Task: estimate the bond-order (force field) result for cadmium(II) selenide (P42/mnm).
Answer: volume per atom 29.4 Å³/atom
When CdSe (P63mc) is measured, the volume is 28.05 Å³/atom (diffraction).

Q: What does HSE06 give for Mg3CdHg2Te6 (C2/m)?
A: The volume per atom is 36.1 Å³/atom.

Task: estimate the HSE06 result for Ga2S2Te (I41md) (+1.5% biaxial strain in the (110) plane).
Answer: computed direct band gap 3.011 eV

Task: estimate the rSCAN result for Sc2PdAu (Fm-3m).
Answer: D(E) averaged from about 0.2 eV below to about 0.2 eV above EF 0.689 states/eV per atom and mean magnitude of the group velocity on the Fermi surface 5.736 10⁵ m/s

Q: What does PBEsol give for Ga2AlBN4 (P-42m) (-0.75% (001) biaxial strain)?
A: The elastic strain energy is 1.247 meV per atom and the average in-plane stress (tensile positive) is -2.696 GPa.

Q: What does r²SCAN give for IrCuZnGa (I-4m2)?
A: The D(E) averaged from about 0.2 eV below to about 0.2 eV above EF is 0.292 states/eV per atom and the mean magnitude of the group velocity on the Fermi surface is 7.631 10⁵ m/s.

Task: estimate the HSE12s result for Y2CuAl (P4/mmm).
Answer: volume per atom 22.7 Å³/atom

Q: What does vdW-DF3-opt1 give for rubidium bisulfide (P21/m)?
A: The computed direct band gap is 3.073 eV.